Computed values

Compound; Space group; System; experiment; Method; Remark; Result
Bi3SbTe6; -; sheet; -; DFT (PBEsol); -; electron affinity 4.43 eV
Cd2LaGe2; P-3m1; -; -; DFT (PBE); -; mean atomic volume 25.6 Å³ per atom
SnHfSSe3; P3m1; ε_biax = -1.5% in the (0001) plane; -; PBE+D3(BJ); -; lattice strain Δd/d0 of the (0001) planes 0.817 %
TaVS5; Pm; at 3 GPa; -; r2SCAN meta-GGA; -; N(E) within ~0.2 eV of EF 0.327 states/eV per atom
TaNbSb2; Imm2; -; -; DFT (PBEsol); -; lowest zone-centre optic mode frequency (negative when imaginary) 105.2 1/cm
ordered Cd0.5Zn0.5S0.5Se0.5; P3m1; ε_biax = -1% in the (0001) plane; -; DFT (PBEsol); -; lattice strain Δd/d0 of the (0001) planes 0.729 %
TiZrHfN3; P3m1; +1% (0001) biaxial strain, out-of-plane dimension fixed; -; SCAN; -; N(E) within ~0.2 eV of EF 0.340 states/eV per atom
MgPb2S2Se; P-3m1; -; -; SevenNet-l3i5 (machine-learned potential); -; lowest zone-centre optic mode frequency (negative when imaginary) 40.30 1/cm
ordered GeS0.5Se0.5; -; sheet, uniaxially strained in-plane by +1%, normal to a shortest lattice vector; -; DFT-LDA; -; ionization energy 4.48 eV
Zr2BiLiO6; P4/mmm; -; -; SevenNet-0 (machine-learned potential); -; mean atomic volume 14.2 Å³ per atom
Cr6Cu2CN; Fm-3m; +3.6% biaxial strain in the (111) plane; -; DFT (PBEsol); -; mean atomic volume 11.0 Å³ per atom
open-framework Si (Si24); -; ε_biax = -1.5% in the (100) plane; -; DFT (PBEsol); -; "longest Si–neighbour distance in the first coordination sphere 2.364 angstrom; lattice strain Δd/d0 of the (100) planes 0.829 %"
LuAl3O6; R3; -; -; DFT (PBE); -; electron effective mass m* 0.40 m₀
ordered In0.75Ga0.25Sb; P3m1; ε_biax = +1.5% in the (0001) plane; -; DFT (PBEsol); -; "unit cell dimension a 4.595 angstrom; lattice parameter c 14.82 angstrom; mass density 5.523 g/cc; mean nearest-neighbour (NN) spacing 2.777 angstrom; d_min(In–first shell) 2.820 angstrom; longest In–neighbour distance in the first coordination sphere 2.838 angstrom"
Hf3S5Se; -; sheet; -; SCAN; -; electron affinity 5.10 eV
sulvanite Cu3NbS4; P-43m; -; -; DFT-LDA; -; bulk modulus 51 GPa
ordered PtCoGe0.5Si1.5; Pm; ε_biax = +1.2% in the (001) plane; -; DFT (PBEsol); -; "N(E) within ~0.2 eV of EF 0.230 states/eV per atom; strain energy 3.908 meV/atom; mean biaxial stress (tension positive) 3.806 GPa"
BaSe3; P-42_1m; -3% [100] uniaxial strain; "unstrained BaSe3 (BaS3 type, P-421m): density 5.52 g/cm³ (X-ray powder diffraction); unstrained BaSe3 (P-421m): a = 7.287, c = 4.252 Å (single crystal, single-crystal X-ray diffraction)"; DFT (PBEsol); -; "lattice parameter c 4.159 angstrom; mass density 5.815 g/cc; mean nearest-neighbour (NN) spacing 2.618 angstrom; d_min(Ba–first shell) 3.277 angstrom; longest Ba–neighbour distance in the first coordination sphere 4.159 angstrom; mean transverse normal strain 1.105 %"
ordered Ge0.5Sn0.5S2; I-4; -; -; DFT-LDA; doubtful: it relaxed to a cell whose proportions differ from the given one's by over 8%; electron effective mass m* 0.27 m₀
fcc Ir; -; -; bulk modulus 370.37 GPa (cubic, 298 K); PET-MAD-S 1.6 (machine-learned potential); -; bulk modulus 273 GPa
MgBaC2O6; R-3c; -; MgBaC2O6 (R32): volume 12.21 Å³/atom (diffraction); DFT (PBE); -; mean atomic volume 12.7 Å³ per atom
Ge3HfTi2O9; Cmmm; pressure: 2 GPa; -; PET-MAD-S 1.6 (machine-learned potential); -; mean atomic volume 12.5 Å³ per atom
L10 NiCu; P4/mmm; -; -; DFT (PBEsol); -; ⟨vF⟩ 2.836 10⁵ m/s
beta-Nb2N; -; ε_biax = -2.4% in the (0001) plane; -; DFT-LDA; -; "strain energy 23.24 meV/atom; mean biaxial stress (tension positive) -12.23 GPa"